PZT 50/50 (P4/mmm), cell parameters taken from Ba<sub>2</sub>ZrTiO<sub>6</sub> by AM05 => computed band gap E<sub>g</sub> 1.62 eV
VFe2Co (P4/mmm), +1.5% uniaxial strain along [100] by DFT (PBEsol) (remark: doubtful) => density of electronic states g(E) within roughly 0.2 eV on either side of the Fermi level 1.015 states/eV per atom, Fermi velocity averaged over the Fermi surface 2.175 10⁵ m/s, spin polarisation in the vicinity of the Fermi level -63.76 %, maximum local spin moment 1.816 Bohr magnetons, E<sub>strain</sub> 1.414 meV atom⁻¹, uniaxial tensile stress (negative in compression) 2.252 GPa
CsRbGeI6 (F-43m), on the lattice of CsRbSnI6 by HSE06 hybrid DFT => computed minimum direct band gap 0.259 eV
SnBaN<sub>2</sub>C<sub>2</sub>S<sub>2</sub>Cl<sub>2</sub> (Pm), (001) in-plane biaxial strain of +1.6% by DFT (PBEsol) => unit-cell parameter a 5.871 Å, unit-cell edge length b 4.411 Å, length of lattice vector c 8.436 Å, mass density 3.421 g/cm3, mean nearest-neighbour distance 1.906 Å, minimum first-shell coordination distance d<sub>min</sub> of Sn 2.605 Å
CdSnO3 (Pca21) by DFT (PBEsol) => unit-cell parameter a 5.410 Å, unit-cell edge length b 8.369 Å, length of lattice vector c 5.500 Å, mass density 7.446 g/cm3, mean nearest-neighbour distance 2.102 Å [measured: CdSnO3 (perovskite type, Pnma): density = 7.615 g/cm³ (X-ray cell volume)]
Zn4TeSSe2 (Pm) by DFT (PBEsol) => m<sub>e</sub>* 0.11 m_0
Ag<sub>2</sub>TiBaSb<sub>4</sub> (P4mm) by PET-OMAD-S (machine-learned potential) (remark: without LO-TO splitting) => top zone-centre optical mode 199 1/cm
ScTlS2 (P63/mmc), +2.4% biaxial strain in the (10-10) plane by TPSS => computed band gap E<sub>g</sub> 0.89 eV [measured: unstrained ScTlS2 (P63/mmc): band gap = 1.51 eV (optical)]
GeV<sub>2</sub>O<sub>4</sub> (I2<sub>1</sub>2<sub>1</sub>2<sub>1</sub>) by PBE+U => mean atomic volume 11.4 A^3/atom
LiInPCl (P-6m2) by DFT (PBE) => unit-cell parameter a 5.038 Å, length of lattice vector c 4.917 Å, mass density 2.892 g/cm3, mean nearest-neighbour distance 2.458 Å
SnGeS<sub>3</sub>Se (P1), (001) in-plane biaxial strain of -1.5% by optB86b-vdW (remark: doubtful) => m<sub>h</sub>* (harmonic average over directions) 0.930 m_0
Ni<sub>2</sub>CoMn (Pmmm), (001) in-plane biaxial strain of -1.6% by DFT-LDA (remark: not the ground state) => density of electronic states g(E) within roughly 0.2 eV on either side of the Fermi level 1.690 states/eV per atom, Fermi velocity averaged over the Fermi surface 1.776 10⁵ m/s, spin polarisation in the vicinity of the Fermi level -6.05 %, maximum local spin moment 1.109 Bohr magnetons
SnZnO<sub>2</sub> (P4mm), under 6 GPa pressure by HSE06@PBE => computed band gap E<sub>g</sub> 1.23 eV
alpha′-FeCo, (001) in-plane biaxial strain of +1% by DFT (PBE) => density of electronic states g(E) within roughly 0.2 eV on either side of the Fermi level 0.719 states/eV per atom, Fermi velocity averaged over the Fermi surface 3.830 10⁵ m/s, spin polarisation in the vicinity of the Fermi level -56.40 %, maximum local spin moment 2.788 Bohr magnetons, E<sub>strain</sub> 1.893 meV atom⁻¹, average in-plane stress (tensile positive) 2.748 GPa [measured: unstrained FeCo (CuZn type, Pm-3m): ordered moment = 3 μB (for Fe, ordered state)]
SnAuLi<sub>2</sub> (F-43m), under 1.5 GPa pressure by PBEsol+D3(BJ) => density of electronic states g(E) within roughly 0.2 eV on either side of the Fermi level 0.232 states/eV per atom, Fermi velocity averaged over the Fermi surface 11.07 10⁵ m/s
PtV<sub>6</sub>Si (Pm-3) by MS2 (remark: doubtful: it includes the strain energy of another functional's geometry) => formation energy -0.43 eV atom⁻¹